NaGaSe2 (I-42d)
functional: PBEsol+D3
remark: doubtful: it includes the strain energy of another functional's geometry
formation energy: -0.86 eV/atom

GdLaCu4Sn4 (P4mm)
functional: PBE+U
formation energy: -0.41 eV/atom

Ba2PbGeF12 (C2/m)
functional: GGA-PBEsol
formation energy: -2.91 eV/atom

WMoSi4 (P2)
functional: DFT-LDA
remark: doubtful: it includes the strain energy of another functional's geometry
formation energy: -0.47 eV/atom

Pr5Fe2Ga3 (Cmcm)
functional: GGA-PBE
formation energy: -0.27 eV/atom

cubic perovskite BZO
functional: GGA-PBE
formation energy: -3.49 eV/atom
measured: formation enthalpy -1780 kJ/mol, or -3.689 eV/atom (298 K, Barin's thermochemical tables)

α-quartz silicon dioxide (P3_221)
functional: GGA-PBE
remark: doubtful: it includes the strain energy of another functional's geometry
formation energy: -2.65 eV/atom
measured: formation enthalpy -910.94 kJ/mol (alpha quartz)

Li2Pt5Zn5 (Cmm2)
functional: GGA-PBE
remark: doubtful: it includes the strain energy of another functional's geometry
formation energy: -0.38 eV/atom

NbMoSe2Te2 (P3m1)
functional: GGA-PBE
remark: doubtful: it includes the strain energy of another functional's geometry
formation energy: -0.48 eV/atom

Ta3Nb3CN5 (P4mm)
functional: AM05
remark: doubtful: it includes the strain energy of another functional's geometry
formation energy: -1.18 eV/atom

TiSi3O8 (I-42d), I212121 ordering
functional: RPBE
remark: doubtful: it includes the strain energy of another functional's geometry
formation energy: -2.56 eV/atom

BaSrNb2O6 (P4/mmm)
functional: r2SCAN meta-GGA
formation energy: -3.16 eV/atom

MoWS6 (P4mm)
functional: r2SCAN meta-GGA
remark: doubtful: it includes the strain energy of another functional's geometry
formation energy: -0.13 eV/atom

Nb5Co4P4 (I4/m)
functional: GGA-PBE
formation energy: -0.83 eV/atom

RuIr (Pm-3m)
functional: DFT-LDA
remark: doubtful
formation energy: 0.67 eV/atom

Pb4ZnSe5 (I4/mmm)
functional: PET-OMat-S (machine-learned potential)
formation energy: -0.49 eV/atom

ZrTiSi2 (Cmmm)
functional: PET-MAD-S 1.6 (machine-learned potential)
formation energy: -0.51 eV/atom

Ga2NP (P-6m2)
functional: PBE+D3(BJ)
formation energy: 0.43 eV/atom

CaMgPt3O8 (R3m)
functional: GGA-PBEsol
remark: doubtful: it includes the strain energy of another functional's geometry
formation energy: -1.37 eV/atom

W5Ge4Si6 (Cm)
functional: GGA-PBEsol
formation energy: -0.26 eV/atom

Zr2InS3 (P-3m1)
functional: PET-OMat-S (machine-learned potential)
formation energy: -1.26 eV/atom

Na6MnO5 (I4mm)
functional: PBE+U
formation energy: -1.63 eV/atom

BaTl2 (P6/mmm)
functional: GGA-PBEsol
remark: doubtful: it relaxed to a cell whose proportions differ from the given one's by over 8%
formation energy: -0.38 eV/atom

Ba2SrPb3O9 (Cmmm)
functional: GGA-PBEsol
formation energy: -1.76 eV/atom